Calculated properties

r2SCAN+rVV10 run on tetragonal O₁₂Pb₂Th₅ (space group No. 139) finished: lowest zone-center optical phonon frequency = 33 cm-1, highest zone-centre vibrational frequency including the LO shift = 594 cm-1, smallest eigenvalue of the total (electronic + ionic) static dielectric tensor = 15.18
r2SCAN+U run on tetragonal CuCrO₂ (cuprous chromite) (space group No. 141) finished: maximum local magnetic moment = 2.47 μB, saturation magnetisation μ_0M_s = 0.00 T; vs experiment: CuCrO2 (R-3m): ordered moment = 2.8 μB (single crystal, for Cr, 5 K, neutron diffraction)
GGA-PBEsol run on cubic OsTa₂W (space group No. 225) finished: electrical resistivity at 300 K = 8 uOhm cm
r²SCAN run on eta-CCr₃Nb₃ finished: TDDFT absorption depth at 30.4 nm = 7.0 nm, TDDFT absorption depth at 58.4 nm = 7.7 nm, TDDFT reflectance at 30.4 nm = 3.0 %, TDDFT reflectance at 58.4 nm = 22.3 %
r2SCAN+rVV10 run on trigonal F₂HKMg (space group No. 164) finished: ρ = 2.73 g/cm^3, decomposition energy (negative if stable) = 9 meV/atom, cohesion energy = 3.90 eV/atom
r2SCAN+rVV10 run on monoclinic Cs₃I₂NO₃ (space group No. 11) finished: ρ = 4.28 g/cm^3, decomposition energy (negative if stable) = 35 meV/atom, cohesion energy = 3.46 eV/atom
HSE run on K2CaAs2 (space group Immm) finished: calculated band gap Eg = 0.6 eV
r2SCAN, of the electrons alone, at long wavelengths run on NaSbP2Se6 (space group P21) finished: index of refraction (n) = 2.632, birefringence magnitude = 0.169
r²SCAN run on cubic CuLiSn (space group No. 216) finished: average volume per atom = 18 Å^3/atom
r2SCAN, from the optical spectrum run on orthorhombic BeIrZr (space group No. 62) finished: Drude plasma energy ħω_p = 3.70 eV
Pollmann-Büttner model on r2SCAN+rVV10, with the ions' screening run on rhombohedral RbGeBr₃ (rubidium germanium bromide) (space group No. 160) finished: direct excitonic binding energy corrected for screening by lattice polarization = 0.0028 eV, radius of the direct exciton with lattice screening = 100.9 Å
GGA-PBEsol run on tetragonal Ga₈K₃Mg (space group No. 119) finished: formation energy per atom = -0.1 eV/atom
r²SCAN run on hexagonal NbPbS₂ (space group No. 194) finished: width of the energy window where the principal components of Re ε differ in sign = 0.38 eV, C* (CIE L*C*h) = 3, L* value = 69, a* = -1, CIE b* = -3, minimum plasma energy over polarizations = 2.61 eV
r2SCAN+rVV10 run on monoclinic AgCl₄OTa (space group No. 5) finished: ρ = 4.75 g/cm^3, decomposition energy (negative if stable) = 31 meV/atom, cohesion energy = 4.45 eV/atom
r²SCAN run on cubic InIr₄Sc₃ (space group No. 229) finished: formation energy per atom = -0.9 eV/atom
r2SCAN+rVV10 run on monoclinic C₄La₂O₆ (space group No. 12) finished: static relative permittivity = 12
HSE run on monoclinic Hg₂WO₄ (mercurous tungstate) (space group No. 15) finished: calculated minimum direct band gap = 2.94 eV
HSE06+D3 run on RbNbOCl4 (space group C2) finished: magnetic moment per atom = 0.0 μB per atom
an independent-particle absorption spectrum (r2SCAN, shifted to HSE06's gap) run on rhombohedral NaTaO₃ (sodium tantalate) (space group No. 148), gap: HSE06, wavelength: 589, thickness: 500 finished: calculated offset of the absorption edge above Eg = 0.05 eV, optical constant n at 589 nm = 1.92, 589 nm birefringence = 0.147
r2SCAN+rVV10 run on hexagonal BrIZr (space group No. 187) finished: average volume per atom = 28 Å^3/atom
anisotropic Eliashberg theory in PBEsol run on hexagonal HSZr (space group No. 187) finished: anisotropic Eliashberg Tc = 32.4 K
G0W0@r2SCAN run on trigonal B₂Li₃LuO₆ (space group No. 147) finished: smallest direct energy gap from single-shot GW with r²SCAN orbitals and eigenvalues = 8.43 eV, Eg,dir − Eg (G0W0 on r2SCAN) = 0.62 eV
r²SCAN run on tetragonal F₅KORb₂Ti (space group No. 79) finished: ρ = 3.52 g/cm^3, decomposition energy (negative if stable) = -31 meV/atom, cohesion energy = 4.71 eV/atom
r2SCAN+rVV10 run on trigonal AgHgI₆Sc (space group No. 149) finished: average volume per atom = 35 Å^3/atom